First-principles data

Crystal; Symmetry; Case; experiment; Theory; Remark; Volume [Å³ per atom]
Sr2IrGa2; C2/m; -; -; MACE-MPA-0 (machine-learned potential); -; 26.4
Fe2AlGe; Pmmm; P4/mmm order with 33% unlike pairs; -; PET-OMat-S (machine-learned potential); -; 11.8
In3Al3P5Sb; P3m1; +3% biaxial strain in the (10-10) plane; -; MACE-MPA-0 (machine-learned potential); -; 25.5
Os3Si; Fm-3m; -; -; TM; -; 13.7
CsYCl2Br2; R3m; -; -; r²SCAN; -; 34.5
YLuSb; P4/nmm; -; -; PBEsol; -; 26.3
TiCr2Pd9; P4/mmm; -; -; r²SCAN; -; 14.8
CsBe4As3; P4/mmm; +3% uniaxial strain along [001]; -; r²SCAN; -; 19.3
Zr4PbCdC2; P-6m2; -; -; MS-B86bl; -; 18.5
TeP2O6F2; P-3; +2% biaxial strain in the (0001) plane; -; SevenNet-l3i5+D3(BJ) (machine-learned potential); -; 14.7
carbon diselenide; P-3m1; -; -; vdW-DF2; -; 19.8
WReS4; P-3m1; -; -; rev-vdW-DF2; -; 17.8
Pb6SSe3Te2; P3m1; -; -; r²SCAN; -; 30.7
C18H8N4O2; C2/m; at 4 GPa; C18H8N4O2 (C2/m) at ambient pressure: volume = 10.04 Å³/atom (296 K, diffraction); MACE-MPA-0+D3(BJ) (machine-learned potential); -; 8.7
SnGe3S2Te2; R-3m; -; -; r²SCAN; -; 24.2
VCu8; I4/mmm; +4.5% uniaxial strain along [001]; -; PBEsol; not the ground state; 11.8
WTi2IrO8; Cmm2; at 10 GPa; -; r²SCAN; -; 10.4
Pd3ZnO6; Cmmm; -1% uniaxial strain along [010]; -; r²SCAN; -; 11.0
ZrRuCoIn; F-43m; -; -; PBEsol; -; 15.6
CH2As4; P1; -; -; HSE06+D3; -; 20.0
BeMg4Se3Te2; Imm2; -; -; SevenNet-l3i5 (machine-learned potential); -; 27.6
PtRu; R-3m; -; -; r²SCAN; -; 14.4
YLuSi2; Amm2; -; -; HSE06; -; 20.8
TiRh; P4/mmm; -1.5% uniaxial strain along [001]; unstrained TiRh (P4/mmm): volume = 14.60 Å³/atom (diffraction); LDA; -; 14.0
RuO4; C2/c; -1% biaxial strain in the (001) plane; -; rev-vdW-DF2; -; 15.1
Nb4Ni3Rh; Pmmm; -; -; r²SCAN+rVV10; -; 14.3
Mn2Rh3As; P-3m1; -; -; PBEsol; -; 13.7
WSSe; Pm; +1.5% uniaxial strain along [001]; -; GFN1-xTB (tight binding); doubtful: it relaxed to a cell whose proportions differ from the given one's by over 8%; 18.1
LaIrGaSi; Cmcm; -; -; PBEsol; -; 19.8
TiWCo5Pt; Pmm2; -; -; HSE06; -; 11.7
B1 indium nitride; -; -; InN (P63mc): volume = 15.39 Å³/atom (diffraction); rev-vdW-DF2; -; 13.1
TiNb6; I4/mmm; -; -; SevenNet-l3i5 (machine-learned potential); -; 18.0